Calculated properties

When Si4VW2Zr in Pm is calculated with GGA-PBEsol, the near-Fermi-level density of states (DOS, window half-width ≈ 0.2 eV) is 0.700 states/eV per atom, the near-EF spin polarization is -8.75 % and the highest spin moment of any atom is 0.406 μB. We ran r²SCAN on CoPd in P3m1 (spins ferromagnetic) and found that its near-Fermi-level density of states (DOS, window half-width ≈ 0.2 eV) is 1.034 states/eV per atom, its near-EF spin polarization is -66.39 % and its highest spin moment of any atom is 2.167 μB. Measurements on CoPd (phase not stated) find an ordered moment of 1.97 μB (for Co, neutron diffraction). When purple plague (AuAl2) (+1% uniaxial strain along [111]) is calculated with optB88-vdW, the mean atomic volume is 19 A^3/atom. In experiments on unstrained AuAl2 (Fm-3m), the volume is 18.00 Å³/atom (diffraction). We ran GGA-PBEsol on Al2GaSb3 in Imm2 (remark: without LO-TO splitting) and found that its maximum zone-center phonon frequency (no LO-TO splitting) is 314 1/cm. We ran GGA-PBE on FeSb4Zn in P21/c and found that its mean atomic volume is 31 A^3/atom. When AlSb (aluminum antimonide) (+4.5% biaxial strain in the (111) plane) is calculated with GGA-PBEsol (remark: doubtful), the εs is 15. In the lab, unstrained AlSb (zincblende, F-43m) shows a static permittivity of 11. We ran GGA-PBE on Co2NbP2Re in Pmn21 and found that its heat of formation is -0.6 eV atom⁻¹. When HfSSe in P-3m1 is calculated with r2SCAN+rVV10, the mean atomic volume is 24 A^3/atom.